{"compound": "K₅PS", "space_group": "P4/mmm", "method": "BEEF-vdW", "remark": "without LO-TO splitting", "highest Γ-point phonon frequency [cm-1]": 172}
{"compound": "InScSe₂", "space_group": "P6₃/mmc", "system": "on the lattice of ScInS2", "method": "HSE", "remark": "without LO-TO splitting", "highest Γ-point phonon frequency [cm-1]": 332}
{"compound": "ZnV₃", "space_group": "Pm3̄n", "method": "GGA-PBEsol", "remark": "without LO-TO splitting", "highest Γ-point phonon frequency [cm-1]": 270}
{"compound": "InCdMoF₆", "space_group": "P312", "method": "GGA-PBEsol", "remark": "without LO-TO splitting", "highest Γ-point phonon frequency [cm-1]": 466}
{"compound": "Lu2HfN3", "space_group": "P-3m1", "method": "PET-OMat-S (machine-learned potential)", "remark": "without LO-TO splitting", "highest Γ-point phonon frequency [cm-1]": 529}
{"compound": "TaLi₃S₄", "space_group": "P4̄3m", "method": "SOGGA", "remark": "without LO-TO splitting", "highest Γ-point phonon frequency [cm-1]": 460}
{"compound": "Hf2SSe2Te", "space_group": "P3m1", "method": "rev-vdW-DF2", "remark": "without LO-TO splitting", "highest Γ-point phonon frequency [cm-1]": 286}
{"compound": "dilead trioxide", "space_group": "P2₁/c", "system": "at 12 GPa", "method": "GGA-PBEsol", "remark": "without LO-TO splitting", "highest Γ-point phonon frequency [cm-1]": 613}
{"compound": "NbCo2Cu", "space_group": "Fm-3m", "method": "optB88-vdW", "remark": "without LO-TO splitting", "highest Γ-point phonon frequency [cm-1]": 236}
{"compound": "AuBa₂O₂Br", "space_group": "R3̄m", "method": "BLYP", "remark": "without LO-TO splitting", "highest Γ-point phonon frequency [cm-1]": 531}
{"compound": "CuLuGe", "space_group": "P6₃mc", "method": "HSE", "remark": "without LO-TO splitting", "highest Γ-point phonon frequency [cm-1]": 222}
{"compound": "EuGe2-type calcium disilicide", "space_group": "P3̄m1", "method": "GGA-PBEsol", "remark": "without LO-TO splitting", "highest Γ-point phonon frequency [cm-1]": 434, "observed": "CaSi2 (layered Zintl phase, R-3m): highest zone-centre phonon 415 cm⁻¹ (powder, Raman spectroscopy)"}
{"compound": "AgCs₃Te", "space_group": "P6₃/m", "system": "-0.5% uniaxial strain along [0001]", "method": "HSE", "remark": "without LO-TO splitting", "highest Γ-point phonon frequency [cm-1]": 136}
{"compound": "LaBa₂SbO₆", "space_group": "Fm3̄m", "system": "on the lattice of Ba2HoSbO6", "method": "MACE-MPA-0 (machine-learned potential)", "remark": "without LO-TO splitting", "highest Γ-point phonon frequency [cm-1]": 807}
{"compound": "zinc-blende MgSe", "space_group": "F-43m", "system": "+1.5% biaxial strain in the (001) plane", "method": "DFT-LDA", "remark": "without LO-TO splitting", "highest Γ-point phonon frequency [cm-1]": 279}
{"compound": "Sn₃NO₄F₃", "space_group": "R3", "system": "at 5 GPa", "method": "GGA-PBEsol", "remark": "without LO-TO splitting", "highest Γ-point phonon frequency [cm-1]": 1340}
{"compound": "Al₂Ga₂AsSb₃", "space_group": "P3m1", "method": "HSE", "remark": "without LO-TO splitting", "highest Γ-point phonon frequency [cm-1]": 338}
{"compound": "Al₂PdHf", "space_group": "P4/mmm", "system": "on the lattice of HfPdGa2", "method": "HISS", "remark": "without LO-TO splitting", "highest Γ-point phonon frequency [cm-1]": 334}
{"compound": "Bi₆Ga₅In", "space_group": "P3m1", "method": "r²SCAN", "remark": "without LO-TO splitting", "highest Γ-point phonon frequency [cm-1]": 186}
{"compound": "Sn₂Mg", "space_group": "R3̄m", "method": "PET-OMAD-S (machine-learned potential)", "remark": "without LO-TO splitting", "highest Γ-point phonon frequency [cm-1]": 205}
{"compound": "GaIn₃P₂Sb₂", "space_group": "R3m", "system": "+3.6% biaxial strain in the (0001) plane, other dimensions held", "method": "SevenNet-0 (machine-learned potential)", "remark": "without LO-TO splitting", "highest Γ-point phonon frequency [cm-1]": 322}
{"compound": "BaZnCuSi", "space_group": "R3m", "method": "GGA-PBEsol", "remark": "without LO-TO splitting", "highest Γ-point phonon frequency [cm-1]": 306}
{"compound": "NiSn2", "space_group": "R-3m", "system": "on the lattice of AuSn2", "method": "HSE", "remark": "without LO-TO splitting", "highest Γ-point phonon frequency [cm-1]": 85}
{"compound": "SrO2", "space_group": "Immm", "system": "on the lattice of CaO2", "method": "vdW-DF2", "remark": "without LO-TO splitting", "highest Γ-point phonon frequency [cm-1]": 840, "observed": "unstrained SrO2 (I4/mmm): highest zone-centre phonon 865 cm⁻¹ (powder, Raman)"}
{"compound": "GaAlAg₂S₄", "space_group": "I4̄", "method": "r²SCAN", "remark": "without LO-TO splitting", "highest Γ-point phonon frequency [cm-1]": 433}
{"compound": "AgCu", "space_group": "I4₁/amd", "method": "GGA-PBEsol", "remark": "without LO-TO splitting", "highest Γ-point phonon frequency [cm-1]": 210}
{"compound": "SiGe", "space_group": "Imm2", "method": "PET-OMat-S (machine-learned potential)", "remark": "without LO-TO splitting", "highest Γ-point phonon frequency [cm-1]": 439, "observed": "Si0.5Ge0.5 (diamond-type random alloy, Fd-3m): highest zone-centre phonon 490 cm⁻¹ (film, 300 K, Raman scattering)"}
{"compound": "CuZr₂Sc₂", "space_group": "I4/mmm", "method": "MACE-MPA-0 (machine-learned potential)", "remark": "without LO-TO splitting", "highest Γ-point phonon frequency [cm-1]": 161}
{"compound": "In5PBi2Sb2", "space_group": "R3m", "method": "MACE-MPA-0 (machine-learned potential)", "remark": "without LO-TO splitting", "highest Γ-point phonon frequency [cm-1]": 266}
{"compound": "zirconium chloride", "space_group": "I4̄2m", "system": "at 4 GPa", "method": "HSE06+D3", "remark": "without LO-TO splitting", "highest Γ-point phonon frequency [cm-1]": 424}
{"compound": "SiGeS4", "space_group": "I41/a", "method": "rVV10", "remark": "without LO-TO splitting", "highest Γ-point phonon frequency [cm-1]": 560}
{"compound": "TiRu5", "space_group": "Cmmm", "method": "MACE-MPA-0 (machine-learned potential)", "remark": "without LO-TO splitting", "highest Γ-point phonon frequency [cm-1]": 192}